Calculated properties

hexagonal Ti2CGe (space group P63/mmc, no. 194), using the Ti2CS cell parameters by r²SCAN (remark: doubtful) => near-Fermi-level density of states (DOS, window half-width ≈ 0.2 eV) 0.613 states/eV per atom
fluorite-type NiSi2, [001] axis strained by -2.25%, remaining dimensions unchanged by GGA-PBE => near-Fermi-level density of states (DOS, window half-width ≈ 0.2 eV) 0.294 states/eV per atom, average band velocity magnitude at EF 6.720 10⁵ m/s, free-carrier plasma energy averaged over all directions 5.562 eV, basal-plane Drude plasma energy ħω_p 5.614 eV, Drude plasma energy ħω_p along the c axis 5.457 eV, product of resistivity and electron mean free path, averaged over directions 12.86 10⁻¹⁶ Ω m² [experiment: unstrained NiSi2 (Fm-3m): plasma energy 4.6 eV (Drude fit to optical constants); unstrained NiSi2 (Fm-3m): plasma energy 4.6 eV]
tetragonal AgAl3 (space group I4/mmm, no. 139), using the CuAl3 cell parameters by vdW-DF-cx => near-Fermi-level density of states (DOS, window half-width ≈ 0.2 eV) 0.316 states/eV per atom, average band velocity magnitude at EF 13.08 10⁵ m/s
tetragonal ordered Ta0.25Nb0.75 (space group P4/mmm, no. 123), using the TaMo3 cell parameters by PBE+SOC => near-Fermi-level density of states (DOS, window half-width ≈ 0.2 eV) 1.299 states/eV per atom, average band velocity magnitude at EF 5.112 10⁵ m/s
rhombohedral NaTaAs2 (space group R-3m, no. 166) by DFT-LDA => near-Fermi-level density of states (DOS, window half-width ≈ 0.2 eV) 0.375 states/eV per atom, average band velocity magnitude at EF 5.052 10⁵ m/s
Al2NP (space group R-3m) by r²SCAN => near-Fermi-level density of states (DOS, window half-width ≈ 0.2 eV) 0.182 states/eV per atom, average band velocity magnitude at EF 8.425 10⁵ m/s
D022 NbGa3 by GGA-PBE => near-Fermi-level density of states (DOS, window half-width ≈ 0.2 eV) 0.165 states/eV per atom, average band velocity magnitude at EF 3.336 10⁵ m/s
NiAs-type NiS, uniaxially strained by -1.6% along [1-100] by r²SCAN => near-Fermi-level density of states (DOS, window half-width ≈ 0.2 eV) 0.633 states/eV per atom, free-carrier plasma energy averaged over all directions 4.434 eV, product of resistivity and electron mean free path, averaged over directions 11.29 10⁻¹⁶ Ω m², ΔE vs. the undeformed cell 0.708 meV atom⁻¹, σ (uniaxial, tension positive) -1.168 GPa
beta-CoAl by PW91 => near-Fermi-level density of states (DOS, window half-width ≈ 0.2 eV) 0.407 states/eV per atom, average band velocity magnitude at EF 3.040 10⁵ m/s
LaIrSi3 (space group I4mm), -1% biaxial strain in the (001) plane by GGA-PBE => near-Fermi-level density of states (DOS, window half-width ≈ 0.2 eV) 0.322 states/eV per atom, ΔE vs. the undeformed cell 2.570 meV atom⁻¹, mean in-plane stress (negative in compression) -2.257 GPa
hexagonal YB2 (space group P6/mmm, no. 191), using the LuB2 cell parameters by PBE+SOC => near-Fermi-level density of states (DOS, window half-width ≈ 0.2 eV) 0.319 states/eV per atom, average band velocity magnitude at EF 5.941 10⁵ m/s
cubic RuWMo2 (space group Fm-3m, no. 225) by WC => near-Fermi-level density of states (DOS, window half-width ≈ 0.2 eV) 1.232 states/eV per atom, average band velocity magnitude at EF 3.746 10⁵ m/s
hexagonal HfB2, 10 GPa by GGA-PBE => near-Fermi-level density of states (DOS, window half-width ≈ 0.2 eV) 0.097 states/eV per atom, free-carrier plasma energy averaged over all directions 4.827 eV, basal-plane Drude plasma energy ħω_p 4.909 eV, Drude plasma energy ħω_p along the c axis 4.661 eV, product of resistivity and electron mean free path, averaged over directions 21.09 10⁻¹⁶ Ω m², basal-plane ρλ 20.47 10⁻¹⁶ Ω m²
hexagonal TaVMoP3 (space group P-6, no. 174) by GGA-PBE => near-Fermi-level density of states (DOS, window half-width ≈ 0.2 eV) 0.476 states/eV per atom
γ-TiCu (space group P4/nmm) by GGA-PBE => near-Fermi-level density of states (DOS, window half-width ≈ 0.2 eV) 0.626 states/eV per atom, average band velocity magnitude at EF 3.753 10⁵ m/s
B2 PdMg by GGA-PBE => near-Fermi-level density of states (DOS, window half-width ≈ 0.2 eV) 0.429 states/eV per atom, free-carrier plasma energy averaged over all directions 7.504 eV, product of resistivity and electron mean free path, averaged over directions 8.250 10⁻¹⁶ Ω m²